Crystal, Space group, Case, Method, Remark, Electron affinity [eV], experiment
Mo4TeSeS6, -, freestanding sheet, HSE03, doubtful, 3.81, -
HfGeO4, "Cmmm, orthorhombic", "(100) face, d_slab = 13.2 Å", r²SCAN, -, 6.43, -
α-quartz SiO2, "P3_221, trigonal", "(0001) face, d_slab = 9.2 Å", GGA-PBEsol, -, 4.78, SiO2 (phase not stated): electron affinity 0.9 eV
AuGaTe2, P3m1, "(11-20) surface, 8.8 Å film", LDA, -, 4.49, -
BiSb3Se4Te2, -, freestanding sheet, GGA-PBEsol, -, 4.72, -
beta-GaS, P63/mmc, "sheet, 2 layers", PBE0@PBE, -, 3.31, -
wurtzite InSb, -, "(11-20) face, d_slab = 7.0 Å", GGA-PBE, -, 4.16, "InSb (zincblende, F-43m): electron affinity 4.59 eV (298 K)"
zinc-blende CuCl, "F-43m, cubic", "(110) face, d_slab = 7.5 Å", GGA-PBEsol, -, 3.77, -
MgZnO2, Pmc21, "(010) surface, 16.8 Å film", LDA, -, 3.57, -
Cd2STe, "P3m1, trigonal", "(11-20) face, d_slab = 4.3 Å", GGA-PBEsol, -, 3.43, -
wurtzite InP, "P6_3mc, hexagonal", "(10-10) face, d_slab = 3.6 Å", RPBE+D3, -, 3.24, "InP (zincblende, F-43m): electron affinity 4.35 eV (300 K)"
TiWO5, Pmn21, "(100) surface, 5.7 Å film", GGA-PBE, -, 5.15, -
GeCrTe3, "R-3, rhombohedral", "freestanding sheet, 2-layer slab", rev-vdW-DF2, -, 4.86, -
vacancy-ordered double perovskite K2PtBr6, Fm-3m, "(111) surface, 18.3 Å film", GGA-PBE, -, 4.99, -
InS, C2/m, "sheet, 3 layers", HSE06@PBE, -, 3.72, -
1T-SnSe2, "P-3m1, trigonal", "freestanding sheet, 1-layer slab", LDA, -, 5.44, SnSe2 (P-3m1): electron affinity 5.18 eV (n-type)
2H-GaP, -, "(11-20) face, d_slab = 15.3 Å", optB88-vdW, -, 3.95, GaP (F-43m): electron affinity 3.8 eV
orthorhombic GeSe, -, "freestanding sheet, 1-layer slab", r²SCAN, -, 3.32, GeSe (Pnma): electron affinity 4.27 eV (ionisation energy less the band gap)
Si2GeN4, "P2_1/m, monoclinic", "(010) face, d_slab = 7.4 Å", revPBE, -, 4.44, -
SnSiO4, Pmn21, "(100) surface, 4.5 Å film", HSE06+D3(BJ), doubtful: the cell's symmetry or starting geometry may have kept it from a lower structure, 6.86, -
wurtzite AlN, -, "(10-10) face, d_slab = 5.4 Å", GGA-PBEsol, -, 3.18, "AlN (wurtzite, P63mc): electron affinity 1.9 eV (298 K)"
GaInSSe, -, freestanding sheet, HSE, doubtful, 3.95, -
CdI2-type MgI2, P-3m1, "sheet, 1 layer", rev-vdW-DF2, -, 2.90, -
Na2Bi2S3Te, Cm, "(010) surface, 6.3 Å film", GGA-PBE, -, 4.09, -